Computed values

crystal; symmetry; case; theory; remark; result; measured
C49 TiSi2; Cmcm, No. 63; (100) biaxial strain, ε = -1%; OFR2; -; "electronic density of states near the Fermi level (within about 0.2 eV) 0.260 states/eV per atom; total energy per atom referenced to zero strain 2.440 meV per atom; direction-averaged in-plane stress σ_ip (positive for tension) -2.659 GPa"; -
Nb3TaC2N2; P-6m2, No. 187; -; r²SCAN; -; formation energy per atom -0.97 eV/atom; -
CrB2; P6_3/mmc, No. 194; -; r2SCAN-L; -; electronic density of states near the Fermi level (within about 0.4 eV) 0.389 states/eV per atom; -
Sc2Se3; Pnma, No. 62; (001) biaxial strain, ε = +3%; SevenNet-0 (machine-learned potential); -; minimum optical phonon frequency ω_min at the Γ point (imaginary modes negative) 14.62 1/cm; -
SnCd4SiO8; P2/m, No. 10; -; r²SCAN; -; effective mass of electrons 0.20 m_0; -
YBaSe2F; P4/mmm, No. 123; -3% biaxial strain in (001), no Poisson relaxation; HSE; -; theoretical smallest direct gap 2.676 eV; -
VCdCu2S2Se2; Fmm2, No. 42; -; HSE; doubtful; theoretical E_g 0.63 eV; -
FeAlSr6O2; Fm-3m, No. 225; ε_[111] = -1%, uniaxial; r²SCAN; doubtful; uniaxial tensile stress (negative in compression) -0.709 GPa; -
Bi2Mg2Sr; I4/mmm, No. 139; (001) biaxial strain, ε = +1%; r²SCAN; -; "total energy per atom referenced to zero strain 1.527 meV per atom; direction-averaged in-plane stress σ_ip (positive for tension) 0.773 GPa"; -
Pd2SiGeS6; Cm, No. 8; -; TASK; -; effective mass of electrons 0.65 m_0; -
InAl4P3Se3; Pmm2, No. 25; -; r²SCAN; -; effective mass of electrons 0.38 m_0; -
AlZnSbTe; R3m, No. 160; ε_[1-100] = +2%, uniaxial; PET-OMat-S (machine-learned potential); -; cell volume per atom 30.2 Å³/atom; -
MgCu2SiSe2Te2; C2, No. 5; -; r²SCAN; -; formation energy per atom -0.48 eV/atom; -
SnSi5; Imm2, No. 44; -; PET-OMAD-S (machine-learned potential); -; cell volume per atom 22.0 Å³/atom; -
La4Ti3O12; R-3; +2.25% biaxial strain in the (0001) plane, other dimensions held; DD-RSH-CAM; -; theoretical E_g 5.49 eV; unstrained La4Ti3O12 (R-3): band gap = 3.9 eV (powder, diffuse reflectance)
GaP; P4_2/mnm, No. 136; -; GGA-PBEsol; -; Γ-point frequency of the computational cell's topmost phonon branch 394.8 1/cm; -
RhLiRb2Br6; P-3m1, No. 164; ε_[11-20] = +1%, uniaxial; DD-r2SCANH; -; theoretical smallest direct gap 4.336 eV; -
InScS2; R-3m, No. 166; -; GGA-PBEsol; -; "stiffness matrix element C33 111.7 GPa; stiffness matrix element C44 28.71 GPa; Poisson's ratio (Hill) 0.257; isotropic aggregate V_P 4.742 km/s; polycrystalline shear wave velocity 2.712 km/s; Debye characteristic temperature from elastic data 322.3 K"; -
RhSrKH6; F-43m, No. 216; (110) biaxial strain, ε = +1%; r²SCAN; without LO-TO splitting; ω_max(Γ) 1897 1/cm; -
Ti2O3; C2/m; -; PBEsol+DMFT; -; "largest lasting magnetic moment of any d shell in the paramagnetic regime 0.149 Bohr magnetons; maximum instantaneous local moment of a d shell 1.345 Bohr magnetons; QP mass enhancement 1.322"; -
VGaO4; I-4, No. 82; -; GGA-PBEsol; doubtful: two programs disagree under PBEsol; effective mass of electrons 2.34 m_0; -
Nb3Rh; Pm-3n; +2% biaxial strain in the (111) plane; MACE-MPA-0 (machine-learned potential); -; cell volume per atom 17.6 Å³/atom; unstrained Nb3Rh (Pm-3n): volume = 16.73 Å³/atom (diffraction)
Mg3HgS2Se2; R3m; -; r²SCAN; -; ε_s 9.2; -
Nb2O5; C2/m; +0.8% uniaxial strain along [100]; r²SCAN; without LO-TO splitting; ω_max(Γ) 967 1/cm; unstrained Nb2O5 (N, C2/m): highest zone-centre phonon = 995 cm⁻¹ (298 K)
Al4Zn2La2SiGe; Amm2, No. 38; -; HSE; -; formation energy per atom -0.49 eV/atom; -
Al2GaN3; Imm2, No. 44; ε_[001] = +0.75%, uniaxial; MACE-MPA-0 (machine-learned potential); -; cell volume per atom 11.0 Å³/atom; -
Ti2GeC; R3m, No. 160; -; HISS; -; "electronic density of states near the Fermi level (within about 0.2 eV) 0.298 states/eV per atom; Fermi velocity averaged over the Fermi surface 6.738 10⁵ m/s"; -
CuTa5; P4/mmm, No. 123; -; r²SCAN; -; cell volume per atom 17.0 Å³/atom; -
Sr3CaO4; Pm-3m; -; r2SCAN+D4; -; cell volume per atom 16.3 Å³/atom; -
ZrSi2-type HfGe2; -; ε_[001] = -1%, uniaxial; GGA-PBEsol; -; cell volume per atom 17.3 Å³/atom; unstrained HfGe2 (Cmcm): volume = 18.03 Å³/atom (diffraction)
Al9HfTa2; Fmmm, No. 69; -; HSE; -; theoretical E_g 0.00 eV; -
CdGeBi2; I-42d, No. 122; lattice parameters set to CdPbBi2 values; r²SCAN; without LO-TO splitting; ω_max(Γ) 154 1/cm; -